{"formula": "ZnAl6SnN8", "sg": "P-42m", "xc": "r²SCAN", "electron effective mass [m_e]": 0.29}
{"formula": "delta1-molybdenum mononitride", "xc": "PBEsol+DMFT", "largest lasting moment of a d shell in the paramagnet [μB]": 0.074, "largest instantaneous moment of a d shell [μB]": 1.698, "mass enhancement of the quasiparticles": 1.113}
{"formula": "ordered Hf0.5Ti0.5O2", "sg": "P2/c", "case": "on the lattice of HfZrO4", "xc": "HSEsol", "computed smallest direct gap [eV]": 4.136}
{"formula": "CaNiSiGe2", "sg": "I4mm", "xc": "GGA-PBEsol", "density of states within about 0.2 eV of the Fermi level [states/eV per atom]": 0.317, "shear modulus (Hill average) [GPa]": 42.63, "Young's modulus (Hill average) [GPa]": 111.1, "elastic constant C11 [GPa]": 137.3, "elastic constant C12 [GPa]": 68.25, "elastic constant C13 [GPa]": 72.09}
{"formula": "Hf5ZrO6", "sg": "P-6", "xc": "GGA-PBEsol", "density of states within about 0.4 eV of the Fermi level [states/eV per atom]": 0.064}
{"formula": "YRhAl5", "sg": "P4/mmm", "xc": "r²SCAN", "volume [Å³/atom]": 18}
{"formula": "1T-Gd2CCl2", "sg": "P-3m1", "xc": "rVV10", "lattice constant a [Å]": 3.781, "lattice constant c [Å]": 9.189, "density [g/cm³]": 5.801, "mean distance to the nearest neighbour [Å]": 2.672, "experimental value": "a = 3.763, c = 9.459 Å (diffraction)"}
{"formula": "NaLiSn2Cl6", "sg": "R3", "xc": "GGA-PBEsol", "bulk modulus [GPa]": 16}
{"formula": "Au2Al", "sg": "P-62m", "xc": "GGA-PBEsol", "volume [Å³/atom]": 16}
{"formula": "RuIr5", "sg": "Cmmm", "xc": "PBEsol+SOC", "density of states within about 0.2 eV of the Fermi level [states/eV per atom]": 0.900}
{"formula": "GaBiSe", "sg": "P21/m", "case": "on the lattice of AlBiSe", "xc": "HSE06+D3(BJ)", "computed band gap [eV]": 0.7}
{"formula": "Ba4AuGa", "sg": "P4/mmm", "xc": "GGA-PBEsol", "lowest optical phonon at the zone centre (negative if imaginary) [cm⁻¹]": 19.73, "resistivity from phonons at 300 K (in the basal plane) [μΩ cm]": 64.91, "resistivity from phonons at 300 K (along c) [μΩ cm]": 173.9, "electron-phonon coupling constant λ": 0.608, "electrons' mean free path at 300 K [nm]": 2.733}